Calculated properties

Crystal	Space group	Case	Theory	Result	measured
Sn$_{2}$(BF$_{4}$)F$_{3}$	P2$_{1}$3	-	r2SCAN+rVV10	volume 16.6 Å³ per atom	Sn2(BF4)F3 (P21/c): volume 16.80 Å³/atom (diffraction)
BaNb3O6	P6322	-	DFT-r2SCAN	net magnetic moment 0.00 μB per atom	-
KMo$_{2}$(PO$_{4}$)$_{3}$ (100)	C2	on: anion	r2SCAN+U	adsorption energy of H on an anion -1.37 eV	-
TaNiPt	Ama2	-	DFT-r2SCAN	volume 14.6 Å³ per atom	-
Cs2GeSe3	C2/m	(001) surface	DFT-r2SCAN	surface energy 0.16 J/m²	-
SrCa$_{3}$Cu$_{4}$N$_{4}$	P-4m2	-	DFT-r2SCAN	shear modulus 51 GPa; Young's modulus 130 GPa	-
Sr$_{4}$MnTi$_{3}$O$_{12}$	Im-3m	-	r2SCAN+U	density 5.26 g/cm³; energy above competing phases 3 meV/atom	-
Ag9Au17Bi	Imm2	-	DFT-PBEsol	net magnetic moment 0.00 μB per atom	-
GaAl$_{6}$Sb$_{7}$	I-4m2	-	r2SCAN+rVV10	bulk modulus 57 GPa	-
RaSi$_{3}$O$_{7}$	P2$_{1}$	interstitial H atom ($\mathrm{H_{i}}$)	the study of a defect (r2SCAN, against HSE06's band edges)	defect's formation energy in mid-gap, under the growth that favours it 0.61 eV	-
BaAg	Cmcm	-	DFT-PBEsol	net magnetic moment 0.00 μB per atom	-
GaAl$_{4}$N$_{5}$	R3m	-	r2SCAN+rVV10	energy above competing phases 8 meV/atom; cohesive energy 5.68 eV/atom	-
Ba$_{3}$CaLa$_{2}$Fe$_{6}$O$_{16}$	P4mm	-	r2SCAN+U	formation energy -2.55 eV per atom	-
ZrNbSe	P4/nmm	-	DFT-r2SCAN	formation energy -0.95 eV per atom	-
AuGaO$_{2}$	R-3m	-	HSE06+D3	net magnetic moment 0.00 μB per atom	-
Ca11Si4O19	Cm	-	DFT-r2SCAN	net magnetic moment 0.00 μB per atom	-